First-principles data

Task: estimate the GGA-PBEsol result for NbCd2Ag in P4/mmm, tetragonal.
Answer: bulk modulus 119 GPa

Task: estimate the GGA-PBEsol result for ScCu2GaO4 in P-3m1, trigonal.
Answer: bulk modulus 154 GPa

Q: What does BEEF-vdW give for BeMgSn2As4 in I-42m, tetragonal?
A: The bulk modulus is 52 GPa.

Q: What does PET-MAD-S 1.6 (machine-learned potential) give for CsIF6 in R-3, rhombohedral?
A: The bulk modulus is 14 GPa.

Q: What does GGA-PBEsol give for TaNiSi in C2/m?
A: The bulk modulus is 234 GPa.

Task: estimate the GGA-PBEsol result for La2RhZnC in P4/mmm, tetragonal.
Answer: bulk modulus 94 GPa

Q: What does PET-OMAD-S (machine-learned potential) give for SrLaAl2Si2 in P-3m1, trigonal?
A: The bulk modulus is 61 GPa.

Q: What does PET-OMat-S (machine-learned potential) give for NbV3CN3 in P3m1?
A: The bulk modulus is 324 GPa.

Q: What does PET-OMat-S (machine-learned potential) give for Pt2AgCu5 in P4/mmm, tetragonal?
A: The bulk modulus is 157 GPa.

Q: What does rVV10 give for ordered TaTe0.25Se1.75 in P3m1, trigonal?
A: The bulk modulus is 40 GPa.

Task: estimate the vdW-DF-cx result for CaN2Cl2 in C2/m, monoclinic.
Answer: bulk modulus 10 GPa

Q: What does GGA-PBEsol give for Sc2Co3Pt in R-3m, rhombohedral?
A: The bulk modulus is 167 GPa.

Task: estimate the PET-MAD-S 1.6+D3(BJ) (machine-learned potential) result for HfZr3S8 in Pm.
Answer: bulk modulus 38 GPa

Task: estimate the GGA-PBEsol result for ordered Hf0.75Zr0.25GeSb in I4mm, tetragonal.
Answer: bulk modulus 111 GPa

Task: estimate the HSE result for Mg4Zn2S4TeSe in Cm, monoclinic.
Answer: bulk modulus 57 GPa

Q: What does GGA-PBEsol give for SrAlSiP3 in P21, monoclinic?
A: The bulk modulus is 66 GPa.

Task: estimate the MACE-MPA-0 (machine-learned potential) result for LaPdGa2Si in I4mm.
Answer: bulk modulus 80 GPa

Q: What does GGA-PBEsol give for Mo3Rh2Pt in P4/mmm, tetragonal?
A: The bulk modulus is 300 GPa.

Task: estimate the SevenNet-l3i5 (machine-learned potential) result for ZrGeO4 in I-4m2, tetragonal.
Answer: bulk modulus 162 GPa
Measurements on ZrGeO4 (I41/a) find a bulk modulus of 238 GPa (high-pressure angle-dispersive powder X-ray diffraction).

Task: estimate the SevenNet-0 (machine-learned potential) result for Hf2GeAs3 in P-4m2, tetragonal.
Answer: bulk modulus 119 GPa

Task: estimate the GGA-PBEsol result for ScGaAlN3 in P-3m1, trigonal.
Answer: bulk modulus 231 GPa

Task: estimate the MACE-MPA-0 (machine-learned potential) result for Ag2ZnGeTe4 in I-42m.
Answer: bulk modulus 36 GPa

Q: What does SevenNet-0 (machine-learned potential) give for BaPdO3 in P6322, hexagonal?
A: The bulk modulus is 79 GPa.

Q: What does GGA-PBEsol give for Li2CdSnS4 in I-42m, tetragonal?
A: The bulk modulus is 41 GPa.

Task: estimate the PET-OMAD-S (machine-learned potential) result for Sc2Te2S in C2/c, monoclinic.
Answer: bulk modulus 47 GPa

Task: estimate the GGA-PBEsol result for ordered CaAuAs0.5P0.5 in C2/m, monoclinic.
Answer: bulk modulus 74 GPa

Q: What does GGA-PBEsol give for ordered K2.5Rb0.5TeF in I4/mmm, tetragonal?
A: The bulk modulus is 22 GPa.

Task: estimate the GGA-PBEsol result for CsGeTlCl6 in P312, trigonal.
Answer: bulk modulus 14 GPa

Task: estimate the SevenNet-0 (machine-learned potential) result for Cu2AuBiSe4 in I-42m, tetragonal.
Answer: bulk modulus 55 GPa

Task: estimate the GGA-PBEsol result for BaMnSb in P4/nmm (remark: not the ground state).
Answer: bulk modulus 41 GPa

Task: estimate the GGA-PBEsol result for AlInPBi in Pmm2, orthorhombic.
Answer: bulk modulus 53 GPa

Task: estimate the GGA-PBEsol result for BeCd2Se3 in P3m1.
Answer: bulk modulus 56 GPa